DFT results

1. PdAuIn2 (Fm-3m), (110) surface, 4.7 Å film: MACE-MPA-0 (machine-learned potential) specific surface energy 0.45 J/m^2
2. TaV5W6 (Immm), (0 0 1)-oriented surface, d_slab = 6.5 Å: r²SCAN+SOC (remark: doubtful: it includes the strain energy of another functional's geometry) specific surface energy 3.29 J/m^2
3. CsCrI3 (Pbcn), Te dopant on an I site (TeI) (site 1 of 2), 1 in every 24 substituted: hybrid DFT (HSE06) calculated highest occupied to lowest unoccupied eigenvalue gap 0.490 eV, net spin magnetization integrated over the cell 31 μB, highest spin magnetic moment among all atomic sites 3.800 μB
4. beta-GaS (P6_3/mmc), Mn dopant on a Ga site (MnGa), 1 in every 16 substituted: PBEsol+DMFT max. long-lived d moment (PM state) 4.414 μB, largest equal-time local magnetic moment of any d shell 4.488 μB
5. Cu4CrFeSi2Se8 (Amm2): DFT (r2SCAN) calculated band-gap energy 0.00 eV
6. ScGa2N3 (Cmc2_1), (0 1 0)-oriented surface, d_slab = 8.6 Å: N12 electron affinity (EA) 3.20 eV
7. titanite-type CaGe2O5 (C2/c), V substituting for Ca, 1 in 4: DFT (LDA) net spin magnetization integrated over the cell 2.926 μB, highest spin magnetic moment among all atomic sites 2.953 μB
8. Y2HfN3 (I4/mmm), Bi substituting for Y, 1 in 10: r²SCAN-L (remark: doubtful: it includes the strain energy of another functional's geometry) substitutional energy 6.06 eV
9. Nb2RuAl3 (P6_3/mmc): hybrid DFT (HSE06) (remark: doubtful: it includes the strain energy of another functional's geometry) ΔHf -0.57 eV/atom
10. Fe2Al3Si (Fd-3m), Cu substituting for Al, 1 in 12: HISS electronic DOS in a window of about ±0.4 eV centered on the Fermi energy 0.254 states/eV per atom
11. Hf2CuGa (Fm-3m), (1 1 0)-oriented surface, d_slab = 9.2 Å: mBEEF work function 4.27 eV
12. Ti2PdSi2 (P4/mbm), neutral Si vacancy (VSi), simulation box of 30 atoms: DFT (r2SCAN) electronic DOS in a window of about ±0.4 eV centered on the Fermi energy 0.623 states/eV per atom
13. In6P2As3Sb (P2/m): DFT (r2SCAN) θD from elastic constants 257.6 K
14. MgV2O4 (I4_1/amd): DFT (LDA) electronic DOS in a window of about ±0.4 eV centered on the Fermi energy 0.697 states/eV per atom, highest spin magnetic moment among all atomic sites 1.453 μB; vs measured: ordered moment 0.7 μB (for V, neutron diffraction)
15. TbScGe (I4/mmm): DFT (r2SCAN) electronic DOS in a window of about ±0.2 eV centered on the Fermi energy 1.428 states/eV per atom, spin polarisation in the vicinity of the Fermi level -48.01 %, highest spin magnetic moment among all atomic sites 6.230 μB
16. FrZnAs (P-6m2), (11-20)-oriented surface, d_slab = 10.6 Å: r²SCAN+SOC (remark: doubtful: it includes the strain energy of another functional's geometry) specific surface energy 0.30 J/m^2